With optB86b-vdW, we obtain for half-Heusler HfNiSi (ε_[001] = +0.75%, uniaxial) a calculated energy gap of 0.66 eV.
With GGA-PBE, we obtain for monoclinic AlGaO3 (aluminum gallium oxide) in #8 a calculated energy gap of 3.21 eV. Experiment gives AlGaO3 (alloy, R-3c) a band gap of 6.45 eV (film, XPS energy-loss onset).
Calculations on trigonal Zn2SSe in #156 (+1% equibiaxial strain in (0001)) with HSE06@PBE yield a calculated energy gap of 2.56 eV.
With optB88-vdW, we obtain for trigonal WMoSe2Te2 in #156 a calculated energy gap of 0.59 eV.
Calculations on monoclinic SnGeO4 in #14 (+1.6% equibiaxial strain in (001)) with HSE06@PBE yield a calculated energy gap of 2.14 eV.
With DFT-LDA, we obtain for trigonal BAl5N5P in #156 (ε_[0001] = +0.8%, uniaxial) a calculated energy gap of 1.39 eV.
Calculations on In2GaAlO6 in R3 (-1.5% biaxial strain in the (0001) plane) with HSE06@PBE yield a calculated energy gap of 3.93 eV.
With r²SCAN, we obtain for tetragonal CaCu2P2 (calcium copper phosphide) in #139 a calculated energy gap of 0.00 eV.
Calculations on Ba2AlTaO6 in P4/mmm (-2% biaxial strain in the (001) plane) with r²SCAN yield a calculated energy gap of 1.24 eV.
With GGA-PBE, we obtain for hexagonal MoB2 (molybdenum boride) in #194 (pressurized to 4 GPa) a calculated energy gap of 0.00 eV. Experimentally, MoB2 (hexagonal, P6/mmm) at ambient pressure has a band gap of 0 eV (metallic, no gap).
With HSE, we obtain for cubic BaTiO3 in Pm-3m a calculated energy gap of 3.06 eV. Experiment gives it a band gap of 3.41 eV (thermal gap from high-temperature equilibrium conductivity (above 600 C), conductivity minimum vs PO2).
With GW (G0W0 from PBE), we obtain for hexagonal La2O3 a calculated energy gap of 5.66 eV. In experiments on La2O3 (P-3m1), the band gap is 5.4 eV (single crystal, optical absorption edge).